Computed values

1. cubic FeLaTe3 in Pm-3m: SCAN net spin moment 0.64 μB/atom
2. trigonal AlGaNAs in P3m1: HSEsol calculated energy band gap 0.00 eV
3. cubic GaNaCs2F6 in Fm-3m: GGA-PBEsol calculated energy band gap 5.63 eV
4. monoclinic Sn4Cu3Au4Pd in C2/m: GGA-PBE shortest bond length from Cu to its first coordination sphere 2.679 Å, maximum distance from Cu to its first-shell neighbors 2.964 Å
5. rhombohedral Ga3In4PAs6 in R3m, under uniaxial strain of -1.5% in the [0001] direction: GGA-PBE length of lattice vector a 4.236 Å, c-axis lattice parameter 71.45 Å, volumetric mass density 5.154 g/cm³, ⟨dNN⟩ 2.536 Å, shortest bond length from In to its first coordination sphere 2.558 Å, maximum distance from In to its first-shell neighbors 2.655 Å
6. cubic manganese(IV) oxide in Fd-3m: GGA-PBE Hill shear modulus 67.58 GPa, Young's modulus E in the Hill approximation 167.0 GPa, second-order elastic constant C11 168.2 GPa, second-order elastic constant C12 73.72 GPa, second-order elastic constant C44 85.93 GPa
7. BiSbSTe2 in R3m: LDA average volume per atom 29.0 Å^3/atom
8. cubic RbCsTeI6 in F-43m, under uniaxial strain of +4.5% in the [001] direction: GGA-PBEsol E_strain 3.053 meV per atom, uniaxial tensile stress (negative in compression) 0.532 GPa
9. tetragonal Al3P2As in I-4m2: GGA-PBE calculated minimum direct band gap 1.888 eV
10. monoclinic WTa3Hf2C6 in Cm: GGA-PBE average volume per atom 11.5 Å^3/atom
11. monoclinic GaMn2Li3O6 in C2/m: r²SCAN highest spin moment of any atom 3.690 Bohr magnetons
12. trigonal MoTiN2 in P-3m1: GGA-PBE volumetric mass density 7.204 g/cm³, ⟨dNN⟩ 2.150 Å, length of lattice vector a 5.725 Å, c-axis lattice parameter 5.582 Å, Ti-site bond length averaged over the 6 nearest neighbours 2.152 Å
13. monoclinic Ga2Al2SiO8 in C2/m, under uniaxial strain of +0.8% in the [100] direction: PET-OMat-S (machine-learned potential) E_strain 0.318 meV per atom, uniaxial tensile stress (negative in compression) 1.234 GPa
14. WO3 in P4/nmm: GGA-PBEsol length of lattice vector a 5.338 Å, c-axis lattice parameter 3.914 Å, volumetric mass density 6.905 g/cm³, ⟨dNN⟩ 1.837 Å, shortest bond length from O to its first coordination sphere 1.772 Å, maximum distance from O to its first-shell neighbors 1.901 Å; vs measured: a = 5.303, c = 3.935 Å (diffraction); WO3 (P21/c): density = 7.16 g/cm³ (specific gravity)
15. rhombohedral Mg2AsI in R3m, (0001)-plane biaxial strain: +3%, cell clamped out of plane: LDA E_strain 14.56 meV per atom, average in-plane normal stress (+ tensile, − compressive) 2.368 GPa
16. cubic nickel monogermanide in Pm-3m: LAK calculated energy band gap 0.00 eV
17. trigonal SnCdCu2O4 in P312: LDA N(E) within ~0.4 eV of EF 0.180 states/eV per atom
18. tetragonal ordered Ge0.25Si0.75O2 in P-4, +0.8% (001) biaxial strain: GGA-PBEsol (remark: doubtful) hole effective mass (harmonic mean over directions) 5.001 m₀
19. Ge6SSe3Te2 in Cm: r²SCAN lowest optical-branch frequency at the BZ center (negative for an imaginary mode) 35.47 1/cm
20. CuCaCl4, free-standing 2D crystal: HSEsol net spin moment 0.17 μB/atom
21. Co2P in Fm-3m: GGA-PBEsol N(E) within ~0.2 eV of EF 0.516 states/eV per atom, Fermi-surface average of vF 4.943 10⁵ m/s, Hill shear modulus 120.2 GPa, Young's modulus E in the Hill approximation 310.5 GPa, second-order elastic constant C11 469.6 GPa, second-order elastic constant C12 137.1 GPa
22. Al4P3As in Amm2: GFN1-xTB (tight binding) Hill shear modulus 35.65 GPa, Young's modulus E in the Hill approximation 91.39 GPa, Poisson's ratio (Voigt–Reuss–Hill average) 0.282, HV (empirical estimate) 5.383 GPa, polycrystalline longitudinal elastic wave velocity vl 6.628 km s⁻¹, polycrystalline transverse sound velocity 3.652 km s⁻¹
23. orthorhombic ordered Hf0.25Zr0.75O2 in Pmm2, -1% (100) biaxial strain: GGA-PBEsol average electron effective mass 0.77 m₀
24. rhombohedral Al10CuMo in R-3: revTPSS N(E) within ~0.4 eV of EF 0.495 states/eV per atom
25. AgCuIn in P3m1: LDA N(E) within ~0.2 eV of EF 0.307 states/eV per atom
26. hexagonal trilithium nitride in P6/mmm, +1% (0001) biaxial strain: r²SCAN lowest optical-branch frequency at the BZ center (negative for an imaginary mode) 46.04 1/cm, one-third of the trace of the high-frequency dielectric tensor 5.120, directionally averaged long-wavelength refractive index 2.263; vs measured: unstrained Li3N (P6/mmm): refractive index = 2.12 (at 589 nm, only one index listed)
27. GeZrO3 in I4/m: rev-vdW-DF2 formation energy per atom -2.51 eV per atom
28. W3SnS7Se in P3m1: r²SCAN calculated energy band gap 0.25 eV
29. MnP-type palladium monogermanide in Pnma: SevenNet-l3i5 (machine-learned potential) average volume per atom 16.7 Å^3/atom; vs measured: volume = 15.75 Å³/atom (diffraction)
30. orthorhombic NiCo2Fe3 in Cmmm, +3% strain along the [100] axis, no transverse cell relaxation: GGA-PBEsol N(E) within ~0.2 eV of EF 0.970 states/eV per atom, spin polarization near the Fermi level -72.27 %, highest spin moment of any atom 2.706 Bohr magnetons, uniaxial tensile stress (negative in compression) 8.569 GPa
31. tetragonal Co2TaTi in P4/mmm: SevenNet-0 (machine-learned potential) formation energy per atom -0.28 eV per atom
32. monoclinic Ga4TeSeS2 in Pm: GW (G₀W₀@PBE) calculated energy band gap 2.08 eV